DFT results

boron monoselenide (BSe), two-dimensional (2D) nanosheet, bilayer, 180° twist, Se on top of Se by HSE06+D3 -> calculated direct gap Eg,dir 4.059 eV, interlayer binding energy of the bilayer 0.171 J/m2
cubic HfNi4Hg [F-43m] by PBEsol -> electronic density of states near the Fermi level (within about 0.4 eV) 0.722 states/eV per atom
B31 rhodium silicide by SG4 -> cell volume per atom 13.4 A^3/atom [lab value: RhSi (P21/c): volume = 13.04 Å³/atom (diffraction)]
tetragonal Hf2Pd2Ni2ZnGa [P-4m2], SL with (m, n) = (1, 1) by HSE06 -> calculated band gap Eg 0.00 eV
tetragonal Ti2Cu3 [P4/nmm] by SevenNet-0 (machine-learned potential) -> E_f -0.15 eV atom⁻¹ [lab value: formation enthalpy = -46.8 kJ/mol (calorimetry)]
rhombohedral Cs2LuScTe4 [R-3m], SL with (m, n) = (1, 1) by PET-OMat-S+D3(BJ) (machine-learned potential) -> cell volume per atom 36.0 A^3/atom
Pb2Mg2Sn2Te3Se3 [Pc], 2 + 2 superlattice by PET-OMat-S (machine-learned potential) -> cell volume per atom 29.4 A^3/atom
rhombohedral Rb2ZrI3Br3 [R-3m], SL with (m, n) = (2, 2) by PBEsol -> E_f -1.60 eV atom⁻¹